Relaxed structures from a DFT study of Ba on Mo's site in MoTe2 (P63/mmc)

They can include metastable forms and reference structures, such as a clean host or a free molecule. Learned potentials proposed many of the starting structures, and made any amorphous part.

A periodic cell (BaMo17Te36, charge -2), relaxed in DD-RSH-CAM with forces of up to 0.12 eV/Å left:
54
Lattice="10.6266 0 0 5.3133 9.2029 0 0 0 14.1809" pbc="T T T"
Te 2.075 0.841 1.555
Te 8.594 0.871 1.572
Te 10.623 4.457 1.566
Te 5.335 0.986 1.664
Te 8.895 7.178 1.69
Te 12.377 7.195 1.673
Te 3.476 4.053 1.845
Te 7.112 4.062 1.82
Te 5.305 7.208 1.826
Mo 3.693 1.901 3.542
Mo 6.955 1.947 3.542
Ba 10.661 2.081 3.539
Mo 5.304 5.116 3.544
Mo 8.847 5.28 3.545
Mo 12.353 5.306 3.544
Mo 7.23 8.099 3.542
Mo 14.011 8.122 3.544
Mo 10.645 8.19 3.542
Te 3.476 4.051 5.24
Te 7.112 4.06 5.264
Te 5.307 7.209 5.261
Te 5.335 0.984 5.42
Te 8.895 7.178 5.395
Te 12.377 7.192 5.413
Te 2.074 0.842 5.522
Te 8.598 0.872 5.51
Te 10.622 4.449 5.524
Te 5.31 5.113 8.837
Te 3.547 2.048 8.859
Te 7.081 2.048 8.86
Te 10.629 2.045 8.851
Te 8.846 5.111 8.857
Te 12.403 5.114 8.854
Te 7.079 8.173 8.858
Te 10.622 8.18 8.852
Te 14.169 8.179 8.856
Mo 1.777 1.024 10.633
Mo 5.316 1.022 10.634
Mo 8.863 1.028 10.632
Mo 3.556 4.1 10.632
Mo 7.073 4.1 10.632
Mo 10.63 4.096 10.63
Mo 5.314 7.146 10.631
Mo 8.857 7.159 10.631
Mo 12.398 7.162 10.63
Te 3.545 2.048 12.409
Te 7.083 2.047 12.407
Te 10.628 2.046 12.412
Te 5.311 5.111 12.427
Te 8.847 5.11 12.404
Te 12.403 5.114 12.404
Te 7.079 8.171 12.406
Te 10.623 8.175 12.411
Te 14.168 8.176 12.404

A periodic cell (BaMo17Te36, charge -3, net moment 1 μB), relaxed in DD-RSH-CAM with forces of up to 0.11 eV/Å left:
54
Lattice="10.6266 0 0 5.3133 9.2029 0 0 0 14.1809" pbc="T T T"
Te 2.051 0.849 1.526
Te 8.604 0.881 1.552
Te 10.619 4.435 1.566
Te 5.336 0.991 1.658
Te 8.89 7.19 1.731
Te 12.384 7.205 1.674
Te 7.105 4.071 1.83
Te 5.304 7.184 1.824
Te 3.447 4.035 1.856
Mo 3.667 1.867 3.541
Mo 6.952 1.941 3.54
Ba 10.66 2.052 3.544
Mo 5.276 5.099 3.542
Mo 8.877 5.248 3.542
Mo 12.327 5.313 3.544
Mo 7.187 8.146 3.541
Mo 14.027 8.12 3.544
Mo 10.668 8.218 3.542
Te 3.448 4.033 5.228
Te 7.104 4.069 5.25
Te 5.305 7.184 5.262
Te 5.337 0.99 5.423
Te 8.891 7.188 5.352
Te 12.383 7.204 5.412
Te 8.603 0.879 5.533
Te 10.619 4.432 5.525
Te 2.055 0.847 5.554
Te 5.31 5.111 8.838
Te 3.547 2.047 8.858
Te 7.082 2.047 8.859
Te 10.63 2.046 8.852
Te 8.845 5.112 8.855
Te 12.403 5.115 8.854
Te 7.079 8.172 8.856
Te 10.621 8.178 8.851
Te 14.171 8.179 8.854
Mo 1.778 1.022 10.634
Mo 5.317 1.021 10.635
Mo 8.863 1.027 10.633
Mo 3.556 4.098 10.634
Mo 7.074 4.099 10.634
Mo 10.629 4.098 10.633
Mo 5.314 7.145 10.633
Mo 8.856 7.158 10.633
Mo 12.399 7.163 10.632
Te 3.546 2.046 12.413
Te 7.085 2.046 12.412
Te 10.629 2.046 12.414
Te 5.311 5.11 12.43
Te 8.846 5.111 12.41
Te 12.403 5.115 12.408
Te 7.079 8.171 12.412
Te 10.622 8.175 12.416
Te 14.171 8.176 12.409

A periodic cell (BaMo17Te36, charge -4), relaxed in DD-RSH-CAM:
54
Lattice="10.6266 0 0 5.3133 9.2029 0 0 0 14.1809" pbc="T T T"
Te 8.604 0.878 1.549
Te 2.053 0.871 1.55
Te 10.637 4.416 1.557
Te 5.337 1.007 1.708
Te 12.397 7.191 1.716
Te 7.127 4.083 1.82
Te 5.327 7.199 1.822
Te 8.892 7.183 1.75
Te 3.509 4.07 1.852
Mo 3.647 1.93 3.545
Mo 6.998 1.98 3.54
Ba 10.634 2.046 3.545
Mo 5.332 5.124 3.544
Mo 8.892 5.218 3.544
Mo 12.351 5.256 3.544
Mo 14.077 8.136 3.548
Mo 7.189 8.156 3.545
Mo 10.659 8.203 3.544
Te 3.509 4.07 5.237
Te 7.128 4.081 5.263
Te 5.328 7.197 5.273
Te 8.893 7.181 5.339
Te 5.34 1.006 5.379
Te 12.396 7.189 5.375
Te 2.055 0.87 5.535
Te 8.607 0.879 5.537
Te 10.637 4.413 5.535
Te 5.326 5.122 8.835
Te 3.56 2.056 8.856
Te 7.093 2.055 8.858
Te 10.642 2.055 8.854
Te 8.861 5.121 8.852
Te 12.416 5.122 8.851
Te 7.093 8.181 8.854
Te 10.635 8.186 8.85
Te 14.183 8.186 8.852
Mo 1.793 1.03 10.635
Mo 5.328 1.032 10.637
Mo 8.873 1.034 10.635
Mo 3.57 4.108 10.635
Mo 7.088 4.108 10.635
Mo 10.643 4.11 10.636
Mo 5.329 7.154 10.635
Mo 8.868 7.165 10.635
Mo 12.413 7.167 10.633
Te 3.559 2.056 12.42
Te 7.096 2.054 12.418
Te 10.642 2.055 12.416
Te 5.327 5.12 12.436
Te 8.859 5.12 12.417
Te 12.417 5.122 12.415
Te 7.094 8.181 12.417
Te 10.637 8.183 12.421
Te 14.182 8.183 12.412

A periodic cell (BaMo17Te36, charge +2), relaxed in DD-RSH-CAM:
54
Lattice="10.6266 0 0 5.3133 9.2029 0 0 0 14.1809" pbc="T T T"
Te 8.933 7.203 1.55
Te 2.148 0.738 1.63
Te 8.62 0.882 1.627
Te 5.369 0.978 1.612
Te 10.57 4.589 1.633
Te 12.378 7.231 1.613
Te 3.416 4.021 1.824
Te 7.086 4.062 1.821
Te 5.287 7.179 1.831
Mo 3.811 1.91 3.541
Mo 6.903 1.94 3.544
Ba 10.719 2.116 3.532
Mo 5.257 5.074 3.545
Mo 8.707 5.396 3.55
Mo 12.411 5.409 3.548
Mo 7.275 7.906 3.538
Mo 13.974 8.077 3.543
Mo 10.623 8.177 3.543
Te 3.418 4.019 5.265
Te 7.085 4.058 5.268
Te 5.291 7.181 5.255
Te 2.152 0.74 5.438
Te 8.629 0.891 5.451
Te 5.37 0.974 5.47
Te 10.571 4.563 5.465
Te 8.935 7.199 5.534
Te 12.38 7.231 5.478
Te 10.625 2.045 8.848
Te 5.303 5.109 8.842
Te 3.541 2.047 8.863
Te 7.084 2.05 8.863
Te 8.844 5.11 8.87
Te 12.394 5.112 8.861
Te 7.071 8.176 8.867
Te 10.626 8.187 8.87
Te 14.177 8.181 8.857
Mo 1.769 1.03 10.631
Mo 5.32 1.032 10.637
Mo 8.867 1.031 10.631
Mo 3.55 4.096 10.631
Mo 7.068 4.099 10.63
Mo 10.63 4.086 10.631
Mo 5.312 7.139 10.633
Mo 8.857 7.162 10.631
Mo 12.408 7.162 10.626
Te 3.538 2.041 12.403
Te 10.627 2.043 12.415
Te 7.089 2.05 12.406
Te 5.305 5.103 12.42
Te 8.845 5.103 12.395
Te 12.4 5.11 12.399
Te 7.075 8.171 12.393
Te 10.631 8.177 12.393
Te 14.174 8.177 12.399

A periodic cell (BaMo17Te36, charge -2), relaxed in DD-RSH-CAM:
54
Lattice="10.6266 0 0 5.3133 9.2029 0 0 0 14.1809" pbc="T T T"
Te 2.099 0.844 1.569
Te 8.595 0.876 1.586
Te 5.357 1.002 1.614
Te 10.639 4.47 1.568
Te 12.385 7.223 1.638
Te 3.414 4.02 1.821
Te 7.105 4.066 1.836
Te 5.29 7.167 1.846
Te 8.905 7.191 1.764
Mo 3.773 1.909 3.542
Mo 6.898 1.941 3.541
Ba 10.676 2.071 3.541
Mo 5.234 5.045 3.543
Mo 8.883 5.216 3.543
Mo 12.378 5.364 3.544
Mo 7.181 8.136 3.543
Mo 13.991 8.09 3.545
Mo 10.695 8.243 3.543
Te 7.105 4.065 5.246
Te 5.291 7.166 5.243
Te 3.415 4.02 5.264
Te 8.906 7.189 5.321
Te 12.385 7.222 5.45
Te 2.1 0.844 5.512
Te 8.596 0.876 5.498
Te 5.358 1.001 5.47
Te 10.639 4.465 5.52
Te 5.311 5.112 8.836
Te 3.546 2.048 8.861
Te 7.082 2.047 8.86
Te 10.628 2.046 8.85
Te 8.844 5.112 8.855
Te 12.403 5.116 8.857
Te 7.077 8.171 8.856
Te 10.619 8.179 8.853
Te 14.172 8.18 8.854
Mo 1.775 1.023 10.632
Mo 5.318 1.022 10.634
Mo 8.864 1.028 10.632
Mo 3.557 4.1 10.631
Mo 7.073 4.099 10.632
Mo 10.629 4.098 10.631
Mo 5.314 7.144 10.631
Mo 8.854 7.16 10.632
Mo 12.399 7.165 10.629
Te 3.545 2.047 12.406
Te 7.086 2.047 12.408
Te 10.628 2.047 12.412
Te 5.312 5.11 12.426
Te 8.844 5.112 12.405
Te 12.403 5.116 12.401
Te 7.077 8.171 12.408
Te 10.621 8.174 12.41
Te 14.171 8.177 12.404

A periodic cell (BaMo17Te36, charge -2), relaxed in DD-RSH-CAM with forces of up to 0.13 eV/Å left:
54
Lattice="10.6266 0 0 5.3133 9.2029 0 0 0 14.1809" pbc="T T T"
Te 8.571 0.86 1.524
Te 2.062 0.861 1.58
Te 10.625 4.424 1.587
Te 5.318 0.993 1.656
Te 8.91 7.187 1.69
Te 12.367 7.178 1.659
Te 3.496 4.066 1.81
Te 7.126 4.059 1.841
Te 5.307 7.224 1.847
Mo 3.691 1.941 3.541
Mo 6.95 1.897 3.539
Ba 10.582 2.018 3.541
Mo 5.29 5.105 3.542
Mo 8.9 5.282 3.543
Mo 12.378 5.291 3.542
Mo 7.269 8.137 3.541
Mo 13.964 8.138 3.544
Mo 10.652 8.197 3.542
Te 7.125 4.057 5.24
Te 5.309 7.224 5.239
Te 3.497 4.066 5.273
Te 5.32 0.992 5.427
Te 8.911 7.185 5.394
Te 12.367 7.175 5.425
Te 2.066 0.859 5.499
Te 10.625 4.42 5.501
Te 8.571 0.859 5.56
Te 5.314 5.115 8.836
Te 10.629 2.046 8.854
Te 3.547 2.05 8.86
Te 7.08 2.05 8.861
Te 8.848 5.113 8.857
Te 12.404 5.114 8.857
Te 7.082 8.175 8.859
Te 10.624 8.18 8.852
Te 14.171 8.177 8.859
Mo 1.778 1.026 10.633
Mo 5.316 1.022 10.633
Mo 8.861 1.028 10.632
Mo 3.559 4.102 10.632
Mo 7.074 4.102 10.632
Mo 10.631 4.097 10.632
Mo 5.318 7.146 10.632
Mo 8.859 7.161 10.632
Mo 12.398 7.162 10.632
Te 3.547 2.05 12.408
Te 7.082 2.049 12.406
Te 10.629 2.047 12.411
Te 5.315 5.114 12.429
Te 8.849 5.113 12.406
Te 12.405 5.114 12.404
Te 7.082 8.174 12.407
Te 10.625 8.177 12.412
Te 14.172 8.175 12.403

A periodic cell (BaMo17Te36), relaxed in DD-RSH-CAM:
54
Lattice="10.6266 0 0 5.3133 9.2029 0 0 0 14.1809" pbc="T T T"
Te 2.228 0.778 1.557
Te 8.454 0.799 1.561
Te 5.347 1.012 1.634
Te 10.641 4.615 1.569
Te 8.912 7.191 1.699
Te 12.389 7.206 1.651
Te 3.467 4.051 1.851
Te 7.103 4.072 1.87
Te 5.296 7.184 1.892
Ba 10.648 2.053 3.313
Mo 3.776 1.949 3.588
Mo 6.861 1.961 3.597
Mo 5.269 5.07 3.618
Mo 8.826 5.298 3.596
Mo 12.414 5.344 3.594
Mo 13.963 8.049 3.603
Mo 7.253 8.058 3.595
Mo 10.667 8.216 3.559
Te 3.441 4.034 5.32
Te 7.128 4.059 5.319
Te 5.308 7.211 5.305
Te 2.018 0.871 5.422
Te 8.644 0.903 5.411
Te 10.617 4.366 5.442
Te 8.932 7.189 5.441
Te 5.326 0.987 5.502
Te 12.354 7.188 5.495
Te 7.085 2.047 8.848
Te 10.628 2.046 8.839
Te 5.31 5.11 8.828
Te 8.849 5.112 8.848
Te 12.397 5.111 8.848
Te 7.081 8.177 8.846
Te 14.169 8.181 8.843
Te 3.543 2.046 8.85
Te 10.625 8.185 8.853
Mo 1.772 1.028 10.621
Mo 5.319 1.028 10.624
Mo 8.866 1.031 10.617
Mo 3.555 4.098 10.618
Mo 7.074 4.1 10.616
Mo 10.629 4.092 10.621
Mo 5.316 7.145 10.614
Mo 8.857 7.162 10.619
Mo 12.401 7.163 10.617
Te 3.544 2.05 12.39
Te 10.626 2.045 12.401
Te 7.088 2.053 12.388
Te 5.312 5.111 12.408
Te 8.843 5.11 12.387
Te 12.404 5.112 12.386
Te 7.076 8.17 12.386
Te 10.625 8.177 12.394
Te 14.174 8.175 12.383

A periodic cell (BaMo17Te36, charge -1, net moment 3 μB), relaxed in DD-RSH-CAM with forces of up to 0.12 eV/Å left:
54
Lattice="10.6266 0 0 5.3133 9.2029 0 0 0 14.1809" pbc="T T T"
Te 2.081 0.833 1.565
Te 8.582 0.866 1.565
Te 10.617 4.488 1.599
Te 5.332 1.001 1.668
Te 8.892 7.196 1.707
Te 12.387 7.21 1.676
Te 3.475 4.054 1.825
Te 7.104 4.068 1.811
Te 5.296 7.188 1.824
Mo 3.689 1.917 3.541
Mo 6.973 1.95 3.533
Ba 10.638 2.052 3.526
Mo 5.295 5.1 3.544
Mo 8.843 5.256 3.546
Mo 12.364 5.306 3.546
Mo 7.206 8.099 3.543
Mo 10.655 8.201 3.541
Mo 14.03 8.127 3.552
Te 3.478 4.051 5.262
Te 7.101 4.06 5.267
Te 5.304 7.19 5.274
Te 5.349 0.994 5.409
Te 8.902 7.175 5.375
Te 12.382 7.19 5.415
Te 2.088 0.832 5.493
Te 8.593 0.868 5.512
Te 10.619 4.444 5.512
Te 5.31 5.111 8.84
Te 3.546 2.047 8.86
Te 7.084 2.048 8.862
Te 10.629 2.046 8.851
Te 8.845 5.112 8.859
Te 12.403 5.115 8.857
Te 7.079 8.174 8.862
Te 10.624 8.18 8.856
Te 14.17 8.179 8.858
Mo 1.776 1.026 10.634
Mo 5.317 1.024 10.632
Mo 8.866 1.03 10.633
Mo 3.555 4.098 10.633
Mo 7.073 4.099 10.634
Mo 10.63 4.096 10.63
Mo 5.314 7.146 10.631
Mo 8.857 7.161 10.632
Mo 12.4 7.163 10.632
Te 3.546 2.047 12.408
Te 7.084 2.046 12.407
Te 10.629 2.048 12.412
Te 5.31 5.11 12.424
Te 8.848 5.112 12.402
Te 12.402 5.115 12.404
Te 7.078 8.173 12.404
Te 10.625 8.178 12.408
Te 14.172 8.178 12.403

A periodic cell (BaMo17Te36, charge +1, net moment 3 μB), relaxed in DD-RSH-CAM:
54
Lattice="10.6266 0 0 5.3133 9.2029 0 0 0 14.1809" pbc="T T T"
Te 2.167 0.75 1.597
Te 8.57 0.863 1.581
Te 5.376 1.002 1.635
Te 10.587 4.574 1.61
Te 8.943 7.205 1.664
Te 12.388 7.231 1.653
Te 3.403 4.009 1.846
Te 7.076 4.069 1.832
Te 5.28 7.156 1.86
Ba 10.685 2.072 3.463
Mo 3.783 1.888 3.575
Mo 6.929 1.957 3.566
Mo 5.238 5.04 3.566
Mo 8.79 5.287 3.565
Mo 12.372 5.376 3.574
Mo 7.224 8.049 3.562
Mo 13.991 8.116 3.567
Mo 10.675 8.223 3.563
Te 3.413 4.017 5.292
Te 7.079 4.068 5.298
Te 5.285 7.157 5.272
Te 8.934 7.199 5.449
Te 2.099 0.804 5.474
Te 8.643 0.904 5.485
Te 5.386 0.994 5.494
Te 10.595 4.479 5.478
Te 12.388 7.236 5.48
Te 3.543 2.043 8.85
Te 10.627 2.044 8.841
Te 5.306 5.109 8.83
Te 12.394 5.114 8.848
Te 14.173 8.182 8.846
Te 7.086 2.048 8.851
Te 8.847 5.111 8.852
Te 7.076 8.176 8.852
Te 10.625 8.182 8.851
Mo 1.772 1.026 10.62
Mo 5.32 1.027 10.619
Mo 8.867 1.03 10.62
Mo 3.552 4.098 10.614
Mo 7.073 4.099 10.617
Mo 10.628 4.092 10.619
Mo 5.312 7.145 10.617
Mo 8.857 7.162 10.619
Mo 12.404 7.164 10.615
Te 3.544 2.046 12.387
Te 10.627 2.046 12.401
Te 7.086 2.05 12.391
Te 5.306 5.108 12.404
Te 8.844 5.11 12.386
Te 12.401 5.115 12.386
Te 7.075 8.171 12.387
Te 10.627 8.178 12.389
Te 14.172 8.176 12.389
